DFT results

Crystal; Symmetry; System; Functional; Result; expt.
tetragonal EuMnSbF; P4/nmm; -; DFT (r2SCAN); "mean free path above which phonons carry half of the heat at 300 K (Boltzmann transport, r²SCAN) 17.3 nm; Γ_4ph/Γ_total of heat-carrying phonons at 300 K (r2SCAN, BTE) 10.2 %"; -
monoclinic Pb2Ti3O8; P2_1/m; -; r²SCANh; "high-frequency dielectric constant 5.24; lowest optical phonon frequency at Γ -26 cm⁻¹; maximum zone-center phonon frequency with LO-TO splitting 939 cm⁻¹"; -
Rb2Sn(OH)6; R-3; -; DD-r²SCANH with spin-orbit coupling; lowest direct band-to-band transition energy minus band gap in DD-r2SCANH 0.00 eV; -
monoclinic Cu2Ga2TeSe3; C2; -; Boltzmann equation in r²SCAN; "r2SCAN BTE coherent share of κ_lat at 300 K 1.52 %; max/min LTC anisotropy at 300 K (DFT-r2SCAN + BTE) 1.18; minimum over directions of the lattice thermal conductivity κl at 300 K from r2SCAN Boltzmann transport 6.44 W/m-K; ⟨Γ/ω⟩ (phonon BTE, r2SCAN, 300 K) 1.71 %; avg. lattice thermal conductivity (LTC) at 300 K with the r2SCAN meta-GGA 7.01 W/m-K"; -
tetragonal CuIn2AsS2; I-4m2; -; Boltzmann equation in r²SCAN+rVV10; "r2SCAN BTE coherent share of κ_lat at 300 K 1.30 %; ⟨Γ/ω⟩ (phonon BTE, r2SCAN, 300 K) 2.00 %"; -
monoclinic ScNi3Zn9 (11-1); C2/m; no spin; DFT (r2SCAN); surface formation energy 1.46 J m⁻²; -
hexagonal SrCuAs; P6_3/mmc; -; perturbation theory (r²SCAN); electronic relative permittivity εel provided to AMSET 11.8; -
rhombohedral Fe6CoGe; R-3m; -; DFT (r2SCAN); "calculated density 8.20 g/cm^3; E_hull (compound itself excluded from the hull) 20 meV atom⁻¹; E_coh 4.66 eV atom⁻¹; N(EF) 0.54 per eV per atom"; -
orthorhombic TiTa6W5; Immm; -; DFT (r2SCAN); "calculated density 16.84 g/cm^3; E_hull (compound itself excluded from the hull) 13 meV atom⁻¹; E_coh 7.74 eV atom⁻¹; N(EF) 0.80 per eV per atom"; -
NaTa3O8; Ibam; temperature: 300, mass of: Na, mass: 2.0; Boltzmann equation in r²SCAN, with Na's mass set to 2; "relative coherence contribution to the lattice thermal conductivity at 300 K (BTE, r2SCAN, one element's mass changed) 19.91 %; 4-phonon to total scattering rate ratio τ_4ph⁻¹/τ_tot⁻¹ for heat-carrying modes with one element's mass rescaled (phonon BTE, r2SCAN, 300 K) 10.3 %; phonon MFP at 50% κL accumulation at 300 K from the r2SCAN BTE with the atomic mass of one element modified 11.3 nm; a-axis lattice thermal conductivity κ_lat at 300 K with mass substitution on one element (r2SCAN, phonon BTE) 4.99 W/m-K; b-axis lattice thermal conductivity at 300 K (BTE, r2SCAN) with the atomic mass of one element changed 3.37 W/m-K; lattice thermal conductivity along the c axis at 300 K (BTE, r2SCAN, one element's mass modified) 2.56 W/m-K"; -
orthorhombic TiSe5; Cmcm; -; r²SCAN+rVV10; computed Eg 0.00 eV; -
monoclinic Ga4SnO8; C2/m; -; r²SCAN+rVV10; "modulus of rigidity 73 GPa; elastic modulus (E) 191 GPa"; -
orthorhombic TiNbB2; Amm2; double counting: fixed, kelvin: 600; r²SCAN+DMFT at 600 K with a fixed double counting, paramagnetic; "paramagnetic DMFT band gap 0.0 eV; DMFT mass enhancement 1/Z 1.10; Sommerfeld coefficient γ per formula unit from DMFT 4.1 mJ/(mol K²); largest long-lived local moment of the paramagnet along a single axis from dynamical mean-field theory 0.10 μ_B; maximum DMFT instantaneous local moment √⟨m_z²⟩ 1.69 μ_B"; -
Y4CdS2; Cmcm; -; r²SCAN, with independent particles; "thin-film extinction coefficient (k) at λ = 365 nm 1.55; index of refraction of the film at 365 nm 1.88"; -
CaPtO3; Cmcm; -; r²SCAN+rVV10; bulk modulus B0 176 GPa; -
hexagonal GdCo3ZnB (11-22); P6/mmm; -; DFT (r2SCAN); electron work function 3.97 eV; -
PdTeBr2; P-1; -; r²SCAN+rVV10; bulk modulus B0 24 GPa; -
orthorhombic Cs2LiNbSe4; Fddd; -; r²SCAN+rVV10 with independent particles and HSE06's gap; "variation of the optical absorption onset with polarisation 0.50 eV; ion-clamped dielectric constant within the independent-particle approximation (IPA) 4.65; maximum theoretical power conversion efficiency (PCE) of a solar absorber layer 500 nm thick 6.3 %; absorption coefficient at 589 nm 0.00 per μm"; -
cubic Ca3Al2Si3O12; Ia-3d; -; r²SCAN0; V/N 10.2 Å^3/atom; volume = 10.40 Å³/atom (298 K, diffraction)
monoclinic Be2Si2As3P; C2; -; DD-RSH-CAM with spin-orbit coupling; computed Eg 1.58 eV; -
tetragonal ErNi2P2; I4/mmm; -; DFT (r2SCAN); "calculated density 8.43 g/cm^3; E_hull (compound itself excluded from the hull) -5 meV atom⁻¹; N(EF) 0.29 per eV per atom"; -
orthorhombic BeHfTe; Cmcm; -; the bands' velocities (r²SCAN, with PBEsol's spin-orbit correction); plasma frequency (r2SCAN, with any SOC correction) 2.98 eV; -
monoclinic Ag2CdSiSe2S2; C2; -; hybrid DFT (HSE06); computed smallest valence-to-conduction band separation at the same k-point 1.90 eV; -
hexagonal Sr4Pd5Zn3; P-6m2; -; DFT (r2SCAN); E_form -0.56 eV atom⁻¹; -